compound; symmetry; system; observed; functional; remark; result
Ca4Pb6As6O24BrCl; P-3; -; -; MACE-MPA-0 (machine-learned potential); -; "shear sound speed (polycrystalline) 2.151 km s⁻¹; θ_D from elastic constants 283.0 K"
Mo2AsP2; Cm, No. 8; -; -; DFT (r2SCAN); -; "electronic density of states near the Fermi level (within about 0.4 eV) 0.232 states/eV per atom; ΔE_mix vs. P-6m2 Mo2P3 and P-6m2 Mo2As3 29.21 meV atom⁻¹"
Ni2PtB (010); Cmcm, No. 63; 8.3-Å-thick slab; -; DFT (r2SCAN); -; "mean nearest-neighbour distance 2.063 Å; film thickness (nucleus to nucleus) 7.024 Å; separation of the closest pair of atoms 2.003 Å"
Cu4YAs2; P42/mnm, No. 136; -; -; N12; doubtful: it includes the strain energy of another functional's geometry; E_f -0.50 eV per atom
In2CuCo; P6/mmm, No. 191; neutral Cu antisite on the In site (Cu_In) (next to 6 Co), 36-atom supercell; -; PBEsol+DMFT; -; "maximum dynamically screened moment of a d shell in the paramagnetic state 0.943 Bohr magnetons; largest unscreened (instantaneous) d-shell local moment 1.612 Bohr magnetons"
LaMg3; -; (0001) thin film, t ≈ 8 Å, outermost La atoms replaced with Sc; -; SCAN+rVV10; doubtful; electronic density of states near the Fermi level (within about 0.2 eV) 1.001 states/eV per atom
lithium hexatitanate; C2/m, No. 12; -; band gap = 3.52 eV (powder); WC; -; "calculated widest band gap in the vicinity of the Fermi level 2.989 eV; calculated energy gap between occupied and unoccupied states 2.989 eV"
ScMgS2; R-3m, No. 166; -; -; DFT (r2SCAN); -; "length of lattice vector a 3.639 Å; c 18.51 Å"